Calculated properties

[r2SCAN+SOC] KTlCl2 (space group R3m), (11-20) surface, 10.8 Å film: conduction band minimum below the vacuum level = 1.96 eV
[r²SCAN] Mn2Co21B6 (space group Fm-3m), Al substituting for B, 1 in 6: DOS within ~0.4 eV of EF = 0.890 states/eV per atom, spin polarization near EF = -54.18 %, total spin moment per cell = 37.4 μB, largest atomic spin magnetic moment = 3.560 μB
[LDA (VWN)] BaSrSn3O8 (space group Cm) (remark: doubtful: it includes the strain energy of another functional's geometry): alloy formation enthalpy from the C2/m parent compounds Ba2Sn3O8 and Sr2Sn3O8 = 7.180 meV atom⁻¹
[GGA-PBEsol] rutile vanadium dioxide: mean atomic volume = 9.6 Å³/atom; vs observed: volume = 9.77 Å³/atom (diffraction)